DFT results

Within DFT (PBEsol), C15 NbCr2 in Fd-3m (-1.6% uniaxial strain along [001]) is found to have a cell volume per atom of 13.5 Å³/atom. In experiments on unstrained NbCr2 (Fd-3m), the volume is 14.13 Å³/atom (diffraction).
Within HSE06+D3, CuAu-ordered CuAlSe2 (uniaxial [110] strain of +0.8%) is found to have a cell volume per atom of 21.6 Å³/atom. When unstrained CuAlSe2 (I-42d) is measured, the volume is 21.54 Å³/atom (diffraction).
Within DFT (PBEsol), Pb3S2Se in Cmcm is found to have a Debye temperature ΘD from the average sound velocity of 218.9 K.
Nb2WAu2 in I4/mmm was studied in LAK, where its computed Eg equals 0.00 eV.
YScAg3 in Cmcm was studied in r2SCAN meta-GGA, where its cell volume per atom equals 20.8 Å³/atom.
VZrS3Se in Cm was studied in r2SCAN+D3(BJ)-ATM, where its cell volume per atom equals 21.2 Å³/atom.
Within TM, Pb3HgTe4 in Pm (remark: doubtful: it includes the strain energy of another functional's geometry) is found to have an E_form of -0.14 eV atom⁻¹.
Within PET-OMat-S (machine-learned potential), MgAs2 in Pna21 is found to have an E_form of -0.28 eV atom⁻¹.